Calculated properties

ordered ZnSe$_{0.4}$Te$_{0.6}$ (I$\bar{4}$m2) / HSE06 / calculated smallest direct gap: 2.013 eV
HfCu (P4/nmm), on the lattice of HfPd / r²SCAN (remark: without LO-TO splitting) / highest zone-center phonon: 153 cm-1
As$_3$SSc$_4$ (Cmmm), biaxially strained by +1% in the (001) plane / r2SCAN+SOC / volume: 20 Å³/atom
AlAsGaSb (Pmm2), (001)-plane biaxial strain: -2.4%, cell clamped out of plane / PBEsol / calculated band gap: 0.2 eV
Fe-Cu-Sn compound FeCu$_2$Sn$_4$ (I4/mmm) / PET-OMat-S (machine-learned potential) / volume: 19 Å³/atom
tin silicide (SnSi$_5$) (Imm2) / PBEsol / lowest optical phonon at the zone centre (negative if imaginary): 83.62 cm⁻¹
sodium thorium arsenide (Na$_2$ThAs$_2$) (P$\bar{3}$m1), (11$\bar{2}$0)-plane biaxial strain: +2.4%, cell clamped out of plane / r²SCAN (remark: without LO-TO splitting) / highest zone-center phonon: 186 cm-1
NiAlPSe (R3m) / LDA / volume: 19 Å³/atom
niobium selenide (NbSe$_2$) (P6$_3$/mmc) / PBEsol / calculated band gap: 0.0 eV [experimental value: band gap = 0 eV (2H, a metal, no gap)]
Hf-Ni-Au compound HfNi$_4$Au (F$\bar{4}$3m) / r2SCAN-L / density of states within about 0.2 eV of the Fermi level: 0.640 states/eV per atom
BrCl$_5$Cs$_2$Ga$_2$ (P1), (001)-plane biaxial strain: +2%, cell clamped out of plane / PBEsol+D3 / calculated smallest direct gap: 3.546 eV
spinel Ge$_2$N$_4$Si, (111)-plane biaxial strain: +3%, cell clamped out of plane / r²SCAN / mean distance to the nearest neighbour: 1.885 Å / shortest distance from Ge to its first shell of neighbours: 2.020 Å / longest distance from Ge to its first shell of neighbours: 2.024 Å
LaCuO3 (R-3c), -2.4% uniaxial strain along [0001] / r²SCAN / density of states within about 0.2 eV of the Fermi level: 0.253 states/eV per atom / energy relative to the unstrained cell: 4.685 meV/atom / uniaxial stress, positive in tension: -5.462 GPa
Co3V2O8 (P-1) / HSE06 / calculated band gap: 3.2 eV
Ti-Rh compound Ti$_3$Rh$_5$ (P4/mmm) / SevenNet-l3i5 (machine-learned potential) (remark: doubtful: it relaxed to a cell whose proportions differ from the given one's by over 8%) / lowest optical phonon at the zone centre (negative if imaginary): 57.02 cm⁻¹
Zn3NCl2I (Pm) / HSE06 / calculated band gap: 2.6 eV
barium silver bismuth selenide (BaAgBiSe$_3$) (P2$_1$/m) / PBEsol (remark: doubtful) / mean electronic relative permittivity: 10.02 / mean lattice thermal conductivity at 300 K: 0.960 W/(m K) / mean lattice thermal conductivity at 300 K with a single isotope of each element: 0.961 W/(m K) / long-wavelength refractive index (mean over directions): 3.165
yttrium nickel boride (YNiB$_2$) (Amm2), pressure: 6 GPa / MACE-MPA-0 (machine-learned potential) / lowest optical phonon at the zone centre (negative if imaginary): 146.3 cm⁻¹
zirconium tantalum niobium boride (ZrTa$_2$NbB$_4$) (Pmm2) / PBEsol / formation energy: -0.8 eV/atom
Mn-Ru-Zn compound MnRuZn$_4$ (P4/mmm) / WC / density of states within about 0.2 eV of the Fermi level: 0.611 states/eV per atom / spin polarisation near the Fermi level: -17.29 % / largest spin moment on one atom: 2.599 μB
CaN$_2$Si (I$\bar{4}$2d) / SCAN / volume: 12 Å³/atom [experimental value: CaN2Si (Pbca): volume = 12.11 Å³/atom (150 K, diffraction)]
bismuth oxide (Bi$_4$O$_7$) (P$\bar{1}$), biaxially strained by -1.5% in the (100) plane / PBEsol (remark: without LO-TO splitting) / highest zone-center phonon: 636 cm-1
calcium magnesium selenide (Ca$_2$MgSe$_3$) (P$\bar{3}$m1) / HLE17 / hole mass (harmonic mean over directions): 0.554 m_e
beryllium mercury zinc sulfide (BeHgZnS$_3$) (P3m1) / PET-OMAD-S+D3(BJ) (machine-learned potential) / formation energy: -0.7 eV/atom
Co-Ni compound CoNi$_3$ (R$\bar{3}$m) / PBEsol / magnetic moment: 0.9 μB/atom [experimental value: Co0.25Ni0.75 (alloy, Fm-3m): saturation moment per atom = 0.89 μB]
manganese cobalt phosphide (MnCoP$_4$) (P2/m) / PBEsol / formation energy: -0.6 eV/atom
Ca2MgSbBi (Cmc21) / r²SCAN / hole mass (harmonic mean over directions): 0.224 m_e
fluorite-type CoSi$_2$ / LDA / density of states within about 0.2 eV of the Fermi level: 0.335 states/eV per atom / mean Fermi velocity: 7.649 10⁵ m/s
K2GeCl6 (I4/m), +4.5% shear strain between [100] and [001] / GW (G0W0@PBEsol) / calculated band gap: 4.6 eV
cesium strontium manganese iodide (Cs$_2$SrMnI$_6$) (Fm$\bar{3}$m) / r2SCAN+rVV10 / largest spin moment on one atom: 4.617 μB
Sc-Cd-Ag compound ScCdAg$_2$ (P4mm) / r2SCAN+SOC / volume: 19 Å³/atom
Hf$_3$Se$_5$Te (P31m) / rev-vdW-DF2 (remark: without LO-TO splitting) / highest zone-center phonon: 213 cm-1